Computed values

| formula | symmetry | method | average volume per atom [Å³/atom] | experiment |
|---|---|---|---|---|
| C₁₃H₁₃NOS | Pc | r2SCAN+rVV10 | 9.3 | - |
| As₂GdNaO₇ | C2 | r²SCAN | 14.8 | - |
| SnTe3O8 | Ia-3 | r²SCAN | 14.9 | volume = 14.42 Å³/atom (diffraction) |
| RhSbSr₄ | C2/c | r²SCAN | 36.4 | - |
| InMg₂Pt₉ | P4/mmm | r²SCAN | 15.5 | - |
| Cr₆Ge₆Y | Amm2 | r²SCAN | 15.8 | - |
| AsBa₃I₂ | C2/m | r2SCAN+rVV10 | 40.9 | - |
| C₂₂H₃₀N₁₂NiO₈ | P1̄ | r2SCAN+rVV10 | 8.9 | - |
| O₆Sc₂VZn | P1 | r2SCAN+U | 10.9 | - |
| Cu₃F₅O | P1̄ | r²SCAN | 11.1 | - |
| CoCu₂Sc₈ | C2/m | r²SCAN | 20.0 | - |
| C₂₈H₂₀Br₂HgN₈O₂ | P1̄ | r2SCAN+rVV10 | 10.5 | - |
| Ce₃RuSn₆ | Cmcm | r²SCAN | 26.8 | - |
| NbPdTa | I4mm | r²SCAN | 16.8 | - |
| BrCl₃Tl₄ | Pmmm | r2SCAN+rVV10 | 28.2 | - |
| C₁₄H₆Br₄F₄I₂N₆ | P1̄ | r2SCAN+rVV10 | 14.6 | volume = 15.10 Å³/atom (120 K, diffraction) |
| Cu₃Ni₂ | R3̄m | r²SCAN | 11.0 | - |
| Y6SnSe2S3 | C2/m | r²SCAN | 23.6 | - |
| Ca₂Ge₃InPt₄ | P4̄m2 | r²SCAN | 19.5 | - |
| InZn₃ | Cmcm | r²SCAN | 17.6 | - |
| GeLa₄SbSe₂ | P2/m | r2SCAN+rVV10 | 30.6 | - |
| HI₂Na | Pnma | r2SCAN+rVV10 | 30.8 | - |
| Gd₁₁In₉Ni₄ | Cmmm | r²SCAN | 24.2 | - |
| Na₂S₂Zn | Ibam | r²SCAN | 20.9 | - |